HSE06@PBE gives ordered In₀.₂₅Ga₀.₅Al₀.₂₅P (Cm, monoclinic) (-2% biaxial strain in the (010) plane) a calculated bandgap energy of 1.98 eV.

SCAN gives alpha-bismuth ferrite (remark: doubtful) a mh* (harmonic average over directions) of 1.552 mₑ.

SevenNet-0 (machine-learned potential) predicts that SrFe₂Bi₂ (I4/mmm, tetragonal) has an E_form of -0.04 eV per atom.

r²SCAN predicts that VCuBr₂F (P2/m, monoclinic) has an E_form of -1.29 eV per atom.

GGA-PBEsol predicts that Al3AsSb2 (Imm2) has an E_form of -0.20 eV per atom.

MACE-MPA-0+D3(BJ) (machine-learned potential) gives Li2MgTa2O7 (I4/mmm) a wavenumber of the lowest-lying optical phonon at the Brillouin zone centre (negative if imaginary) of -207.7 cm^-1.

rVV10 predicts that Mo₂ZrVSe₈ (P-3m1, trigonal) (on the lattice of Hf2ZrVSe8) has a magnetic moment per atom of 0.12 μB/atom.

r2SCAN+D3(BJ) gives Li₂HOCl (Pnma, orthorhombic) a calculated Eg (direct) of 5.849 eV.

optB88-vdW gives ordered Hf₀.₂Ti₀.₈Se₂ (P-3m1, trigonal) (-1.2% biaxial strain in the (0001) plane) a V/N of 22.7 Å^3/atom.

As measured, PdIn (CsCl type, Pm-3m) at ambient pressure has a = 3.246 Å. GGA-PBEsol gives PdIn (Pm-3m, cubic) (at 6 GPa) a lattice constant a of 3.206 Å, a volumetric mass density of 11.15 g/cc, an average nearest-neighbor distance of 2.777 Å, a shortest Pd–neighbor distance in the first coordination shell of 2.777 Å, a distance from palladium to the furthest atom in its first coordination sphere of 2.777 Å and a volumetric change of -3.827 %.

GGA-PBEsol predicts that C₃Si₃N₈ (Pm, monoclinic) has a V/N of 8.2 Å^3/atom.

HSE06@PBE gives cubic perovskite CsHgF₃ a calculated bandgap energy of 2.58 eV.

GGA-PBEsol gives Sc₂GaAl₃N₆ (Cm, monoclinic) (-1% uniaxial strain along [100]) a lattice constant a of 13.07 Å, a lattice parameter b of 3.003 Å, a cell length c of 5.962 Å, a volumetric mass density of 4.734 g/cc, an average nearest-neighbor distance of 2.051 Å and a shortest Sc–neighbor distance in the first coordination shell of 2.110 Å.

GGA-PBEsol predicts that ordered CuGa₀.₅Al₀.₅O₂ (P-3m1, trigonal) (-1.2% biaxial strain in the (0001) plane) has a strain-induced change in total energy of 3.284 meV/atom and a mean in-plane stress σ∥ (positive = tensile) of -3.945 GPa.

In experiments on unstrained CuGaO2 (R-3m), the density is 6.034 g/cm³ (X-ray). rev-vdW-DF2 predicts that CuGaO₂ (copper gallium oxide) (Cmc2₁, orthorhombic) (+1.5% biaxial strain in the (001) plane) has a lattice constant a of 3.249 Å, a lattice parameter b of 5.946 Å, a cell length c of 9.805 Å, a volumetric mass density of 5.795 g/cc, an average nearest-neighbor distance of 1.894 Å and a shortest Ga–neighbor distance in the first coordination shell of 1.841 Å.

HSE06@PBE gives a nanosheet of SnS (tin monosulfide) (on the lattice of SnSe) a calculated bandgap energy of 2.13 eV.

vdW-DF-C09 predicts that PbBiSbTe4 (I-4m2) has an E_form of -0.08 eV per atom.

PET-OMat-S+D3(BJ) (machine-learned potential) predicts that Hg₂ZnS₃ (I-4m2, tetragonal) has a V/N of 23.6 Å^3/atom.

PET-OMAD-S (machine-learned potential) gives BeLa3PS4 (P-43m) (+3.6% biaxial strain in the (111) plane) a strain-induced change in total energy of 17.47 meV/atom and a mean in-plane stress σ∥ (positive = tensile) of 3.066 GPa.

r²SCAN predicts that defect chalcopyrite mercury gallium selenide (I-4, tetragonal) has a mh* (harmonic average over directions) of 0.294 mₑ.

PBE+D3(BJ) predicts that ordered GaTe₀.₂₅Se₀.₇₅ (P3m1, trigonal) (+1.5% uniaxial strain along [1-100]) has a mh* (harmonic average over directions) of 0.123 mₑ, a strain-induced change in total energy of 1.304 meV/atom and a σ (uniaxial, tension positive) of 1.143 GPa.

LDA predicts that B₄As₃Sb (Cm, monoclinic) (-2% biaxial strain in the (001) plane) has a calculated bandgap energy of 0.54 eV.

PET-OMat-S (machine-learned potential) gives a nanosheet of TiGePTe₂ (-1% biaxial strain in its plane) a wavenumber of the lowest-lying optical phonon at the Brillouin zone centre (negative if imaginary) of 22.29 cm^-1.

PBE+D3(BJ) predicts that NiPS₃ (nickel phosphorus trisulfide) (C2/m, monoclinic) (+1% biaxial strain in the (001) plane, other dimensions held) has a magnetic moment per atom of 0.00 μB/atom.

GGA-PBEsol gives VSiO₄ (I4₁md, tetragonal) a largest local magnetic moment (spin contribution) of 0.996 Bohr magnetons.

In the lab, HfSiO4 (I41/amd) at ambient pressure shows a volume of 10.73 Å³/atom (diffraction). MACE-MPA-0 (machine-learned potential) gives HfSiO₄ (hafnium silicate) (P-4m2, tetragonal) (at 5 GPa) a V/N of 10.0 Å^3/atom.

EAM (force field) gives Co2NiCu (I4/mmm) an elastic stiffness constant C44 of 105.3 GPa, a Poisson's ratio (Hill) of 0.320, a polycrystalline longitudinal sound velocity of 5.411 km s⁻¹, a transverse acoustic velocity vT in polycrystalline form of 2.782 km s⁻¹ and an elastic-constant Debye temperature TD of 414.2 K.

optB88-vdW gives Sn3SSe5 (P3m1) a mh* (harmonic average over directions) of 0.602 mₑ.

LDA gives Fe3NiB2 (Fmm2) (+3.38% shear strain between [001] and [100]) a magnetic moment per atom of 0.83 μB/atom.

GGA-PBE predicts that CdSnSi₂O₇ (C2, monoclinic) has a V/N of 12.3 Å^3/atom.

rSCAN predicts that In4GaAlAs6 (Cm) has a mh* (harmonic average over directions) of 0.077 mₑ.

MACE-MPA-0 (machine-learned potential) gives ordered Ba₀.₅Ca₀.₅TiO₃ (Pm, monoclinic) a V/N of 12.7 Å^3/atom.